Relaxed structures from a DFT study of Gd on B's site in BN (F-43m)

They can include metastable forms and reference structures, such as a clean host or a free molecule. Learned potentials proposed many of the starting structures, and made any amorphous part.

A periodic cell (B63GdN64, charge +1, net moment 1 μB), relaxed in DD-RSH-CAM with forces of up to 0.35 eV/Å left:
128
Lattice="-7.2194 0 7.2194 0 7.2194 7.2194 -7.2194 7.2194 0" pbc="T T T"
B -3.602 3.601 0.011
B -3.614 1.809 1.81
B -5.413 3.608 1.815
B -1.809 3.614 1.809
B -3.607 5.413 1.814
N -2.711 2.711 2.708
N -4.517 4.518 2.707
N -6.331 6.328 2.707
N -8.124 8.121 2.71
B -3.607 0.009 3.607
B -5.413 1.815 3.605
B -1.811 1.81 3.614
B -7.224 3.61 3.617
B -3.613 3.613 3.612
B -0.01 3.604 3.604
B -9.034 5.41 3.63
B -5.418 5.417 3.617
B -1.814 5.413 3.605
B -7.227 7.225 3.62
B -3.613 7.223 3.615
B -5.412 9.03 3.627
N -4.516 2.712 4.513
N -6.319 4.516 4.513
N -2.711 4.517 4.513
N -8.127 6.319 4.515
N -4.517 6.318 4.513
N -9.93 8.128 4.513
N -6.32 8.125 4.515
N -8.128 9.93 4.514
B -5.33 0.003 5.325
B -3.606 1.815 5.411
B -9.028 3.622 5.413
B -5.417 3.618 5.416
B -1.816 3.607 5.411
B -10.796 5.405 5.403
B -7.221 5.418 5.419
B -3.619 5.417 5.417
B -9.023 7.224 5.416
B -5.419 7.22 5.419
B -7.225 9.023 5.417
B -3.624 9.028 5.413
B -5.406 10.796 5.404
N -6.324 2.713 6.322
N -8.125 4.516 6.317
N -4.516 4.516 6.316
N -9.925 6.317 6.314
N -6.321 6.32 6.318
N -2.712 6.325 6.326
N -11.735 8.117 6.319
N -8.124 8.124 6.317
N -4.517 8.124 6.318
N -9.928 9.929 6.315
N -6.317 9.925 6.314
N -8.114 11.739 6.323
B -7.223 3.618 7.223
B -3.616 3.611 7.223
B -12.543 5.329 7.214
B -9.023 5.416 7.223
B -5.419 5.418 7.22
B -10.82 7.223 7.217
B -7.221 7.221 7.221
B -3.62 7.223 7.225
B -9.025 9.025 7.218
B -5.417 9.022 7.223
B -7.222 10.821 7.219
Gd -7.159 14.338 7.195
B -12.588 9.094 7.262
B -9.104 12.583 7.27
N -8.122 2.714 8.121
N -9.93 4.516 8.124
N -6.319 4.516 8.123
N -11.737 6.326 8.11
N -8.124 6.319 8.121
N -4.518 6.318 8.124
N -9.928 8.124 8.12
N -6.319 8.124 8.121
N -2.714 8.12 8.123
N -8.124 9.928 8.121
N -4.516 9.93 8.125
N -11.696 9.966 8.124
N -9.973 11.69 8.126
N -6.327 11.74 8.11
N -13.327 8.357 8.342
N -8.378 13.317 8.368
B -5.412 3.624 9.03
B -7.223 5.416 9.022
B -3.629 5.41 9.033
B -9.025 7.219 9.024
B -5.417 7.223 9.022
B -10.817 9.033 9.032
B -7.219 9.025 9.024
B -9.035 10.813 9.034
B -12.585 7.272 9.092
B -14.412 9.087 9.083
B -7.276 12.581 9.103
B -9.096 14.41 9.094
N -8.127 4.516 9.926
N -9.929 6.318 9.925
N -6.316 6.316 9.922
N -8.123 8.123 9.925
N -4.516 8.128 9.927
N -9.928 9.925 9.928
N -6.318 9.93 9.925
N -11.732 11.729 9.924
N -11.695 8.126 9.966
N -13.538 9.968 9.967
N -8.128 11.69 9.97
N -9.977 13.537 9.974
B -5.404 5.404 10.796
B -7.219 7.221 10.818
B -9.031 9.031 10.819
B -10.829 10.826 10.829
N -8.114 6.323 11.73
N -9.964 8.124 11.696
N -6.321 8.117 11.729
N -11.731 9.924 11.731
N -8.124 9.962 11.697
N -13.525 11.688 11.686
N -9.925 11.729 11.732
N -11.688 13.525 11.685
B -7.216 5.332 12.541
B -9.086 7.267 12.589
B -7.262 9.086 12.59
N -13.222 13.238 13.21
N -8.329 8.334 13.334
N -9.964 9.962 13.537
N -11.689 11.688 13.522
B -9.076 9.078 14.414

A periodic cell (B63GdN64, charge +2, net moment 2 μB), relaxed in DD-RSH-CAM with forces of up to 0.11 eV/Å left:
128
Lattice="-7.2194 0 7.2194 0 7.2194 7.2194 -7.2194 7.2194 0" pbc="T T T"
B -3.621 3.614 0.011
B -1.817 3.618 1.816
B -3.605 5.403 1.81
B -7.211 9.113 1.901
N -2.706 2.701 2.702
N -4.513 4.507 2.702
N -6.321 6.323 2.695
N -8.107 8.11 2.696
B -1.812 1.805 3.616
B -7.21 3.609 3.603
B -3.61 3.605 3.608
B -0.011 3.617 3.623
B -9.03 5.406 3.626
B -5.409 5.401 3.61
B -1.812 5.402 3.602
B -7.215 7.215 3.62
B -3.607 7.197 3.612
B -5.405 9.032 3.644
N -4.511 2.703 4.507
N -6.314 4.509 4.507
N -2.709 4.505 4.507
N -8.12 6.314 4.509
N -4.514 6.308 4.506
N -9.924 8.119 4.509
N -6.314 8.12 4.511
N -8.125 9.92 4.508
B -1.883 7.198 5.33
B -3.6 1.805 5.406
B -9.032 3.637 5.405
B -5.402 3.617 5.4
B -10.819 5.412 5.412
B -7.215 5.416 5.413
B -3.616 5.401 5.405
B -9.021 7.219 5.416
B -5.418 7.213 5.416
B -7.222 9.019 5.418
B -3.641 9.028 5.407
B -9.028 10.819 5.411
B -5.417 10.816 5.415
N -6.319 2.7 6.321
N -8.122 4.511 6.313
N -4.513 4.508 6.308
N -9.925 6.315 6.316
N -6.317 6.314 6.313
N -2.71 6.313 6.313
N -11.729 8.117 6.322
N -8.121 8.118 6.314
N -4.516 8.119 6.311
N -9.927 9.92 6.31
N -6.318 9.92 6.314
N -8.124 11.719 6.316
B -7.216 3.625 7.216
B -3.602 3.611 7.208
B -9.022 5.417 7.221
B -5.415 5.416 7.214
B -10.814 7.219 7.221
B -7.219 7.217 7.218
B -3.624 7.212 7.212
B -9.02 9.02 7.216
B -5.42 9.019 7.22
B -12.533 9.105 7.218
B -1.896 9.098 7.217
B -7.223 10.815 7.217
B -9.085 12.554 7.245
Gd -7.234 0.115 7.301
N -8.111 2.698 8.111
N -9.927 4.509 8.121
N -6.315 4.511 8.12
N -11.732 6.322 8.117
N -8.122 6.314 8.119
N -4.513 6.313 8.117
N -9.923 8.121 8.122
N -6.318 8.118 8.118
N -2.706 8.11 8.109
N -8.124 9.92 8.12
N -4.514 9.922 8.121
N -11.685 9.97 8.132
N -9.97 11.684 8.12
N -6.324 11.723 8.115
N -8.349 13.29 8.317
N -13.206 8.425 8.418
B -5.402 3.642 9.035
B -7.222 5.417 9.022
B -3.627 5.404 9.029
B -9.021 7.214 9.021
B -5.418 7.218 9.02
B -10.795 9.033 9.033
B -7.218 9.02 9.019
B -3.62 9.025 9.031
B -9.03 10.81 9.027
B -5.415 10.82 9.025
B -12.538 7.209 9.108
B -7.257 12.554 9.072
B -9.094 14.38 9.082
N -8.126 4.508 9.922
N -9.928 6.309 9.923
N -6.319 6.314 9.923
N -8.125 8.12 9.921
N -4.513 8.12 9.922
N -9.924 9.926 9.926
N -6.315 9.922 9.923
N -11.732 11.735 9.93
N -11.685 8.134 9.97
N -13.522 9.97 9.97
N -8.125 11.687 9.965
N -9.967 13.53 9.964
B -5.413 5.411 10.82
B -7.223 7.215 10.814
B -9.031 9.028 10.8
B -5.408 9.025 10.818
B -10.829 10.831 10.831
B -10.833 14.435 10.832
N -8.123 6.316 11.724
N -9.966 8.129 11.69
N -6.323 8.115 11.725
N -11.733 9.929 11.734
N -8.133 9.959 11.694
N -13.538 11.698 11.7
N -9.929 11.732 11.732
N -11.702 13.535 11.7
B -7.213 9.092 12.543
B -14.416 12.576 12.589
B -12.586 14.397 12.581
N -8.401 8.381 13.236
N -13.36 13.344 13.343
N -9.964 9.96 13.522
N -11.702 11.698 13.534
B -12.594 12.575 14.409
